DFT results

1. InB2AsSb2 (P3m1, #156): PBEsol volume 20 Å³ per atom
2. ZnHgAl (P4/nmm, #129): r2SCAN volume 19 Å³ per atom
3. Si2CGe (P-4m2, #115), pressure: 2.5 GPa: GFN1-xTB (tight binding) volume 16 Å³ per atom
4. Sr4Te3 (R-3m), -2% uniaxial strain along [11-20]: PET-MAD-S 1.6 (machine-learned potential) volume 41 Å³ per atom
5. gadolinium pyrosilicate (C2/m, #12), +1.5% isotropic strain within the (100) plane: PBEsol volume 14 Å³ per atom; vs experimental value: unstrained Gd2Si2O7 (P-1): volume 12.29 Å³/atom (diffraction)
6. 3R-niobium diselenide: optB88-vdW volume 23 Å³ per atom; vs experimental value: volume 21.62 Å³/atom (diffraction)
7. BaPbIn2N2 (Imma, #74): WC volume 22 Å³ per atom
8. Ca2PtAuP2 (P-6m2, #187): SevenNet-0 (machine-learned potential) volume 21 Å³ per atom
9. CdI2-type hafnium disulfide: BEEF-vdW volume 24 Å³ per atom
10. LaRuAs2 (R-3m): r2SCAN volume 20 Å³ per atom
11. CdAlGaSe3Te (P1, #1): SOGGA volume 27 Å³ per atom
12. Cu2Au2SnPbO4 (C2, #5): PBEsol volume 15 Å³ per atom
13. Si3C2 (Cm, #8), -0.8% isotropic strain within the (001) plane: HSE06 volume 12 Å³ per atom
14. Ca2AlSbO6 (C2/m, #12): Hartree-Fock+SOC volume 11 Å³ per atom
15. MoRu2 (P-6m2, #187): LDA volume 14 Å³ per atom
16. Co2TaSi2 (I4/mmm, #139): HSE06 volume 12 Å³ per atom